First-principles data

| compound | symmetry | case | method | result | observed |
|---|---|---|---|---|---|
| ordered TaWGe1.5Si2.5 | Pm | - | r2SCAN | lattice parameter a 4.663 Å; lattice constant b 4.642 Å; c-axis length 8.061 Å; ρ 10.35 g/cm^3; nearest-neighbor distance averaged over all atoms 2.661 Å; lattice angle β of the conventional cell 90.19 deg | - |
| Ti2Nb2VN5 (titanium niobium vanadium nitride) | I4mm | - | PBEsol | lattice parameter a 3.014 Å; c-axis length 21.35 Å; ρ 6.894 g/cm^3; nearest-neighbor distance averaged over all atoms 2.088 Å | - |
| Ba2ScTaO6 (barium scandium tantalum oxide) | Amm2 | +0.5% [010] uniaxial strain | PBE | lattice parameter a 8.380 Å; lattice constant b 5.906 Å; c-axis length 5.886 Å; ρ 6.801 g/cm^3; nearest-neighbor distance averaged over all atoms 2.166 Å; minimum first-shell coordination distance d_min of O 1.955 Å | - |
| V6ZrGe4Si2 | P6/mmm | - | PBE | lattice parameter a 5.170 Å; c-axis length 8.348 Å | - |
| BaTiO3 | I4/m | +2% biaxial strain in the (001) plane | r2SCAN | lattice parameter a 12.85 Å; c-axis length 3.793 Å; ρ 4.944 g/cm^3; nearest-neighbor distance averaged over all atoms 1.979 Å; minimum first-shell coordination distance d_min of O 1.810 Å; d_max from O to its first coordination shell 1.967 Å | unstrained BaTiO3 (phase not stated): density 6.02 g/cm³ (with 0.45 wt% Fe2O3) |
| ordered Mg0.5Zn0.5Se0.25Te0.75 | Fmm2 | -1.5% [100] uniaxial strain | r2SCAN | lattice parameter a 8.535 Å; lattice constant b 8.724 Å; c-axis length 12.51 Å; ρ 4.572 g/cm^3; nearest-neighbor distance averaged over all atoms 2.577 Å; minimum first-shell coordination distance d_min of Zn 2.497 Å | - |
| ordered In0.5Ga0.5Se | P-6m2 | - | PBE+D3(BJ) | lattice parameter a 3.896 Å; c-axis length 16.39 Å; ρ 5.280 g/cm^3; nearest-neighbor distance averaged over all atoms 2.557 Å | - |
| TlBiSe2 (thallium bismuth selenide) | R-3m | -1% (0001) biaxial strain | PBEsol | lattice parameter a 4.195 Å; c-axis length 22.33 Å; ρ 8.362 g/cm^3; nearest-neighbor distance averaged over all atoms 2.999 Å; minimum first-shell coordination distance d_min of Se 2.940 Å; d_max from Se to its first coordination shell 3.176 Å | unstrained TlBiSe2 (R-3m): a = 4.25 Å (X-ray diffraction) |
| InI (indium(I) iodide) | Cmcm | +1.6% [010] uniaxial strain | r2SCAN | lattice parameter a 4.862 Å; lattice constant b 13.09 Å; c-axis length 4.812 Å; ρ 5.242 g/cm^3; nearest-neighbor distance averaged over all atoms 3.244 Å; minimum first-shell coordination distance d_min of I 3.244 Å | InI (Cmcm): a = 4.75, b = 12.76, c = 4.91 Å (diffraction, on the paper's own axes); unstrained InI (orthorhombic, Cmcm): density 5.39 g/cm³ (calculated from unit cell) |
| CSi3 | P3m1 | - | PBE | lattice parameter a 3.411 Å; c-axis length 5.902 Å; ρ 2.688 g/cm^3; nearest-neighbor distance averaged over all atoms 2.034 Å; minimum first-shell coordination distance d_min of Si 1.925 Å; d_max from Si to its first coordination shell 2.361 Å | - |
| Ca-Cd-Sn compound CaCdSn2 | P4/mmm | +1.2% (001) biaxial strain | PBE | lattice parameter a 4.847 Å; c-axis length 4.526 Å; ρ 6.088 g/cm^3; nearest-neighbor distance averaged over all atoms 3.316 Å; minimum first-shell coordination distance d_min of Ca 3.316 Å; d_max from Ca to its first coordination shell 3.427 Å | - |
| Ge2SSe | R-3m | at 2 GPa | PBEsol | lattice parameter a 3.821 Å; c-axis length 18.69 Å; ρ 5.401 g/cm^3; nearest-neighbor distance averaged over all atoms 2.681 Å; minimum first-shell coordination distance d_min of Se 2.742 Å; d_max from Se to its first coordination shell 2.742 Å | - |
| H2ZrTeO6 | R-3 | under 4 GPa | r2SCAN | lattice parameter a 4.629 Å; c-axis length 14.56 Å; ρ 5.843 g/cm^3; nearest-neighbor distance averaged over all atoms 1.550 Å; minimum first-shell coordination distance d_min of H 1.435 Å; d_max from H to its first coordination shell 1.435 Å | - |
| NbWS4 (niobium tungsten sulfide) | P21/c | under 5 GPa | PBE | lattice parameter a 5.948 Å; lattice constant b 5.941 Å; c-axis length 5.922 Å; ρ 6.430 g/cm^3; nearest-neighbor distance averaged over all atoms 2.393 Å; mean distance between the niobium site and the 6 closest atoms 2.474 Å | - |
| TiNbN2 (titanium niobium nitride) | P4/mmm | +1% [001] uniaxial strain | PBEsol | lattice parameter a 3.037 Å; c-axis length 4.339 Å; ρ 7.003 g/cm^3; nearest-neighbor distance averaged over all atoms 2.148 Å; minimum first-shell coordination distance d_min of Nb 2.148 Å; d_max from Nb to its first coordination shell 2.169 Å | - |
| Mg3B5C | Amm2 | - | PBE | lattice parameter a 3.515 Å; lattice constant b 3.007 Å; c-axis length 15.69 Å; ρ 2.783 g/cm^3; nearest-neighbor distance averaged over all atoms 1.961 Å; minimum first-shell coordination distance d_min of B 1.658 Å | - |